tetragonal Cd2GeSe4 (No. 121) by HSE06 → heat of formation -0.57 eV per atom
triclinic AsSe2Te (No. 1) by r²SCAN+rVV10 → heat of formation -0.03 eV per atom
orthorhombic nickel germanide (No. 62), ISPIN = 1 by r²SCAN+rVV10 → heat of formation -0.28 eV per atom
tetragonal Br4PdTl2 (No. 123) by r²SCAN+rVV10 → heat of formation -0.72 eV per atom
monoclinic Au2RbSb2 (No. 12) by r²SCAN+rVV10 → heat of formation -0.30 eV per atom
ScZr2NbC4 (R-3m) by r2SCAN → heat of formation -0.80 eV per atom
orthorhombic cesium cadmium bromide (CsCdBr3) (No. 62) by r²SCAN+rVV10 → heat of formation -1.49 eV per atom [observed: CsCdBr3 (P63/mmc): formation enthalpy = -743 kJ/mol (powder, 298.1 K, solution calorimetry)]
monoclinic Cu6Sn5 by LDA → heat of formation -0.04 eV per atom [observed: formation enthalpy = -0.07293 eV/atom (η', 298 K)]
tetragonal Nb5P4Pd4 (No. 87) by PBEsol → heat of formation -0.85 eV per atom
hexagonal Al6CoSn2 (No. 189) by r2SCAN → heat of formation -0.04 eV per atom
trigonal Mg2P2Zn (No. 156) by r²SCAN+rVV10 → heat of formation -0.63 eV per atom
hexagonal GaO2Sb (No. 194), ISPIN = 1 by r2SCAN → heat of formation -1.40 eV per atom
C40 CrSi2 (P6222) by r²SCAN+rVV10 → heat of formation -0.28 eV per atom [observed: formation enthalpy = -77.4 kJ/mol (298.15 K)]
rhombohedral Ba3BiNbO8 (No. 160), ISPIN = 1 by r²SCANh → heat of formation -2.53 eV per atom
La5Pt2O12 (C2/m) by r2SCAN → heat of formation -2.72 eV per atom
orthorhombic Ca4InN (No. 63) by r²SCAN+rVV10 → heat of formation -0.72 eV per atom
orthorhombic AsBeO4Tl (No. 33) by r2SCAN → heat of formation -1.81 eV per atom
hexagonal aluminum monosulfide (AlS) (No. 194) by optB86b-vdW → heat of formation -0.95 eV per atom
orthorhombic GeRh5V2 (No. 65) by r2SCAN → heat of formation -0.48 eV per atom
monoclinic Ca2Ir2Si (No. 15) by r2SCAN → heat of formation -0.81 eV per atom
rhombohedral CPtTi3 (No. 167) by r2SCAN → heat of formation -0.94 eV per atom
tetragonal AlW2 (No. 140) by r2SCAN → heat of formation 0.18 eV per atom
triclinic Cd16Hg15MoO16Se16 (No. 1) by r2SCAN → heat of formation -0.63 eV per atom
tetragonal GaGeRe (No. 107) by r2SCAN → heat of formation -0.03 eV per atom